With HSE06+D3, we obtain for HfS3 (space group P21/m) (+1.5% uniaxial strain along [010]) a lattice parameter along the a axis of 5.065 Å, a unit-cell parameter b of 3.631 Å, a c of 9.086 Å, a density of 5.498 g/cm^3, a mean distance to the closest neighbouring atom of 2.317 Å and a minimum first-shell coordination distance d_min of Hf of 2.579 Å. Measurements on HfS3 (monoclinic ZrSe3-type, P21/m) find a = 5.114, b = 3.608, c = 8.974 Å (powder XRD, on the paper's own axes). Measurements on unstrained HfS3 (P21/m) find a density of 5.7 g/cm³.
Calculations on orthorhombic KLi2F3 (space group Immm, orthorhombic) with mBEEF yield an atomic volume of 11.5 Å³/atom.
With HSE06, we obtain for orthorhombic AlMo5 (space group Cmmm, orthorhombic) a calculated band gap of 0.00 eV.
Calculations on AuBi (space group Cmcm) with LDA yield a density of electronic states g(E) within roughly 0.2 eV on either side of the Fermi level of 0.434 states/eV per atom and a Fermi velocity averaged over the Fermi surface of 8.270 10⁵ m/s.
Calculations on monoclinic ordered LaLuS2Te0.5Se0.5 (space group C2, monoclinic) with r2SCAN (remark: doubtful: the cell and its end members may not have kept one structure) yield a Lu4S4TeSe–La4S4TeSe mixing energy (C2/m endmembers as reference) of 30.61 meV atom⁻¹.
Calculations on monoclinic InAgAs2 (space group P2/m, monoclinic) with PET-OMat-S (machine-learned potential) yield a compression modulus of 38 GPa.
Calculations on B2 CoFe (space group Pm-3m) (-1.2% biaxial strain in the (110) plane) with r2SCAN-L yield a magnetization M of 2.28 μB per atom. In experiments on unstrained CoFe (Pm-3m), the saturation moment per atom is 2.5 μB (0 K).
Calculations on monoclinic ordered Zr0.5Ti0.5S2 (space group P2/m, monoclinic) with HSE06+D3(BJ) yield a frequency of the lowest Γ-point optical mode (negative values denote imaginary frequencies) of 91.33 cm^-1.
Calculations on tetragonal ZnNi2In (space group P4/mmm, tetragonal) with HSEsol yield a calculated band gap of 0.00 eV.
Calculations on monoclinic Y6P3Te2S (space group C2/m, monoclinic) with r2SCAN yield an atomic volume of 24.7 Å³/atom.
Calculations on orthorhombic Mg6La4AgAu (space group Fmm2, orthorhombic) with PBEsol (remark: without LO-TO splitting) yield a highest phonon wavenumber at q = 0 (without LO–TO splitting) of 263 cm^-1.
With r2SCAN, we obtain for T′-La2CuO4 (space group I4/mmm, tetragonal) (+3% equibiaxial strain in (110)) (remark: without LO-TO splitting) a highest phonon wavenumber at q = 0 (without LO–TO splitting) of 472 cm^-1. When unstrained La2CuO4 (Cmce) is measured, the highest zone-centre phonon is 684 cm⁻¹ (10 K, infrared reflectance with Kramers-Kronig analysis).
With PBEsol, we obtain for tetragonal ordered Cd0.5Zn0.5S0.5Se0.5 (space group P-4m2, tetragonal) (remark: doubtful) a static relative permittivity of 10.4.
With PET-MAD-S 1.6 (machine-learned potential), we obtain for orthorhombic LiRhF4 (space group Cmmm, orthorhombic) (under uniaxial strain of +1.2% in the [010] direction) a frequency of the lowest Γ-point optical mode (negative values denote imaginary frequencies) of 20.14 cm^-1.
With r2SCAN+rVV10, we obtain for orthorhombic CoB (space group Pnma, orthorhombic) (+3% equibiaxial strain in (010)) an atomic volume of 7.8 Å³/atom. Experimentally, unstrained CoB (Pnma) has a volume of 7.86 Å³/atom (diffraction).
Calculations on orthorhombic Nb2CoSi2 (space group Immm, orthorhombic) with MS-PBEl yield an atomic volume of 14.0 Å³/atom.
Calculations on monoclinic SrBa2Br5Cl (space group Cm, monoclinic) with PET-OMAD-S (machine-learned potential) yield a frequency of the lowest Γ-point optical mode (negative values denote imaginary frequencies) of 46.32 cm^-1.
Calculations on orthorhombic YBi3O4Se2 (space group Amm2, orthorhombic) (under biaxial strain of +1% in the (001) plane, other dimensions fixed) with PBEsol yield a strain energy per atom of 2.660 meV atom⁻¹ and a mean in-plane stress (negative in compression) of 2.326 GPa.
With SevenNet-0+D3(BJ) (machine-learned potential), we obtain for trigonal K2Mg2Si2O7 (space group P-31m, trigonal) (at a pressure of 4.5 GPa) (remark: without LO-TO splitting) a highest phonon wavenumber at q = 0 (without LO–TO splitting) of 934 cm^-1.
Calculations on trigonal CdHgZnS3 (space group P3m1, trigonal) with PET-MAD-S 1.6 (machine-learned potential) yield a frequency of the lowest Γ-point optical mode (negative values denote imaginary frequencies) of 26.01 cm^-1, a direction-averaged lattice contribution to the thermal conductivity at room temperature of 1.331 W/m·K, a κ_lat ⊥ c at room temperature of 1.649 W/m·K, a lattice contribution to the c-axis thermal conductivity at room temperature of 0.695 W/m·K and an isotopically pure lattice thermal conductivity κ_pure at room temperature, averaged over x, y and z of 1.348 W/m·K.
Calculations on tetragonal Ca4La4IrRu (space group I4/mmm, tetragonal) (-0.5% equibiaxial strain in (001)) with r2SCAN yield a lattice parameter along the a axis of 7.823 Å, a c of 11.88 Å, a density of 4.608 g/cm^3, a mean distance to the closest neighbouring atom of 3.016 Å, a minimum first-shell coordination distance d_min of Ru of 2.729 Å and a maximum distance from Ru to its first-shell neighbors of 2.998 Å.
With PET-OMAD-S (machine-learned potential), we obtain for orthorhombic In6P5As (space group Pmm2, orthorhombic) an atomic volume of 25.9 Å³/atom.
With PBEsol+DMFT, we obtain for orthorhombic Hf2VTiN4 (space group Pmm2, orthorhombic) (with the lattice vectors of Hf2ZrTiN4) a maximum long-time d-shell magnetic moment in the paramagnetic phase of 1.995 Bohr magnetons and a maximum instantaneous local moment of a d shell of 2.455 Bohr magnetons.
Calculations on Rb2TeBr4I2 (space group C2/m) with r2SCAN yield an enthalpy of formation of -1.22 eV atom⁻¹.
With r2SCAN+rVV10, we obtain for CrMoCo8 (space group P4/m) (remark: doubtful) an atomic volume of 11.3 Å³/atom.
Calculations on triclinic MgGaAlSeS2Te (space group P1, triclinic) (-0.8% equibiaxial strain in (001)) with r2SCAN+SOC yield a strain energy per atom of 0.478 meV atom⁻¹ and a mean in-plane stress (negative in compression) of -0.377 GPa.
With r2SCAN, we obtain for MgZnS2 (space group P3m1) a calculated band gap of 3.06 eV.
Calculations on trigonal Ga4NP2Sb (space group P3m1, trigonal) with r2SCAN+SOC yield a density of electronic states g(E) within roughly 0.2 eV on either side of the Fermi level of 0.087 states/eV per atom.
Calculations on solid hydrogen peroxide (HO) (+0.8% equibiaxial strain in (110)) with PET-OMat-S+D3(BJ) (machine-learned potential) (remark: without LO-TO splitting) yield a highest phonon wavenumber at q = 0 (without LO–TO splitting) of 3153 cm^-1.
Calculations on HfTiSe4 (space group P2/m) with r2SCAN+D3(BJ) yield a minimum first-shell coordination distance d_min of Ti of 2.573 Å and a maximum distance from Ti to its first-shell neighbors of 2.574 Å.
Calculations on cubic Ba2OsH6 (space group Fm-3m, cubic) with r2SCAN yield an atomic volume of 14.5 Å³/atom.
Calculations on AgAuZnSiTe4 (space group I-4) with PET-OMat-S (machine-learned potential) yield an enthalpy of formation of -0.15 eV atom⁻¹.